First-principles data

ScPSO7 in No. 1
functional: r2SCAN
mean atomic volume: 12.6 Å^3/atom

Sc2RhH2 in No. 139
functional: r2SCAN+rVV10
net magnetic moment μ: 0.00 Bohr magnetons per atom

MgGeO3 in No. 33
functional: r2SCAN
mean atomic volume: 9.2 Å^3/atom
experiment: MgGeO3 (C2/c): volume = 10.88 Å³/atom (293 K, diffraction)

CsSiBr3 in No. 160
functional: G0W0 with spin-orbit coupling
calculated energy gap: 2.15 eV

YCuSi in P63/mmc, wavelength: 633, thickness: 10
functional: r2SCAN, from the optical spectrum
plasma frequency ω_p of the free electrons: 2.87 eV

MgBe2Cl6 in Ccce
functional: r2SCAN+rVV10
D_calc: 2.19 g/cm3
energy of cohesion: 3.77 eV per atom

MgGa3Ge in No. 129, compare: mixture
functional: RPBE against the same mixture
RPBE formation energy with respect to the mixture of competing phases: 68 meV per atom

MgAlCrO4 in No. 74
functional: r2SCAN+U
D_calc: 4.00 g/cm3
formation energy with respect to competing phases: 1 meV per atom